Sr2Co2O5 (Ima2): calculated and measured properties

Volume. Calculations give 12.04 Å³/atom with LDA, 14.03 Å³/atom with vdW-DF2, 12.7 Å³/atom with AM05, 12.96 Å³/atom with PBE+D3, 12.59 Å³/atom with GGA-PBEsol, 12.89 Å³/atom with HSEsol, 13.32 Å³/atom with PBE0, 13.86 Å³/atom with B3LYP, 12.99 Å³/atom with r²SCAN, 12.95 Å³/atom with HSE06+D3, 12.95 Å³/atom with r²SCAN+U+rVV10, 12.98 Å³/atom with MS2, 13.59 Å³/atom with BEEF-vdW and 13.32 Å³/atom with GGA-PBE. In the lab it is 13.36 Å³/atom (diffraction).